Simulation summary

crystal, space group, system, measured, functional, remark, result
AgCoCuNiSn₄, "P2/m, monoclinic", superlattice with 1/1 periodicity, -, DFT (PBEsol), -, mean distance from Ni to its 8 nearest neighbours 2.620 Å; mean distance from Co to its 8 nearest neighbours 2.562 Å
thallium(I) oxide, -, two-dimensional crystal, -, SCAN, -, theoretical smallest direct gap 1.121 eV
BaO₆SnSrTa, "P4mm, tetragonal", superlattice with 1/1 periodicity, -, DFT-LDA, -, density of states within about 0.4 eV of the Fermi level 0.240 states/eV per atom
MoS₂Se₂V, "P3m1, trigonal", -, -, rev-vdW-DF2, -, density of states within about 0.4 eV of the Fermi level 0.323 states/eV per atom; spin polarisation near the Fermi level -16.79 %; largest spin moment on one atom 0.709 μB
GaInSe₂, -, "two-dimensional crystal, bilayer, 180° twist, Se above a hollow site", -, PBE+D3(BJ), doubtful, ionization energy 5.72 eV
C₂N₂NbTaW₂, "Pmm2, orthorhombic", superlattice with 1/1 periodicity, -, PET-OMAD-S (machine-learned potential), -, formation energy -0.75 eV per atom
tin disulfide, -, "two-dimensional crystal, two monolayers in the same orientation, sulfur above tin", -, DFT-LDA, -, electron affinity 5.76 eV
AlB₂GaP₄, "P3m1, trigonal", superlattice with 1/1 periodicity, -, PBE0@PBE, -, theoretical band gap 1.70 eV
SSeSn, -, two-dimensional crystal, -, PBE+D3(BJ), doubtful, ionization energy 5.97 eV
CdPb₃Se₄, "C2/m, monoclinic", -, -, GFN1-xTB (tight binding), -, elastic Debye temperature 202.8 K
Co₂Ni₂PdPt₃, "Pmm2, orthorhombic", -, -, DFT (PBE), -, formation energy -0.04 eV per atom
Y2Nb2N4SeS, P-6m2, 1 + 1 superlattice, -, DFT (PBE), doubtful: it includes the strain energy of another functional's geometry, formation energy -1.32 eV per atom
AlCdInS₄, -, "two-dimensional crystal, bilayer, 180° twist, S above subsurface S", -, HSE06@PBE, doubtful, electron affinity 3.87 eV
CNTa₂Ti₂, "Cmmm, orthorhombic", superlattice with 1/1 periodicity, -, DFT (PBE), -, volume 13.3 Å³ per atom
titanium diselenide, -, "two-dimensional crystal, two monolayers in the same orientation, selenium above titanium", -, hybrid DFT (HSE06), doubtful, electron affinity 5.46 eV
hafnium nitride, "P6₃/mmc, hexagonal", -, HfN (Fm-3m): volume 11.53 Å³/atom (diffraction), LAK, -, volume 11.8 Å³ per atom